Benchmark for TmMn6Sn6 (P6/mmm)

Lattice constant c: calculated: PBE 8.967 Å | experiment: 9.005 Å
Lattice constant a: calculated: PBE 5.439 Å | experiment: 5.518 Å